Crystal	Symmetry	Functional	Result	expt.
V3GaC(130) surface	Cmcm	BEEF-vdW, on RPBE's structures	adsorption energy of CO by BEEF-vdW -1.80 eV	-
Cs3In2Cl9	R-3c	hybrid DFT (HSE06)	volume 33.0 Å³ per atom	volume 30.47 Å³/atom (diffraction)